Computed values

* orthorhombic HfZr3O8 (Amm2, orthorhombic), neutral native Zr interstitial, periodic cell with 24 atoms: DFT (LDA) calculated maximum gap around the Fermi energy 1.885 eV, calculated ε(lowest unoccupied) − ε(highest occupied) 1.170 eV
* trigonal In2GaP3 (P3m1, trigonal): WC calculated maximum gap around the Fermi energy 0.483 eV, calculated ε(lowest unoccupied) − ε(highest occupied) 0.483 eV
* β-Sn3N4 (P63/m), neutral Li interstitial, 28-atom cell: hybrid DFT (HSE06) calculated maximum gap around the Fermi energy 0.696 eV, calculated ε(lowest unoccupied) − ε(highest occupied) 0.000 eV [experiment: undoped Sn3N4 (Fd-3m): band gap 1.6 eV (powder, soft X-ray absorption and emission spectroscopy)]
* triclinic Ge4SnSiN8 (P1, triclinic): HSE06@PBE calculated maximum gap around the Fermi energy 2.711 eV, calculated ε(lowest unoccupied) − ε(highest occupied) 2.711 eV